In$_{3}$NAs$_{2}$ (100) (Imm2, no. 44), d$_{slab}$ = 6.0 Å; DFT-PBE; E$_{vac}$ − E$_{CBM}$: 4.3 eV
CdCl2 (R-3m); SevenNet-0+D3(BJ) (machine-learned potential); atomic volume: 25 A^3/atom [lab value: volume 24.94 Å³/atom (diffraction)]
Ni$_{3}$Ga$_{2}$Sb$_{2}$ (001) (C2/m, no. 12), d$_{slab}$ = 10.3 Å; DFT (LDA); D(E) averaged from about 0.2 eV below to about 0.2 eV above E$_{F}$: 0.434 states/eV per atom
Ta2Si3C5 (R3m); PET-OMAD-S (machine-learned potential); C44: 58.33 GPa; ν$_{VRH}$: 0.300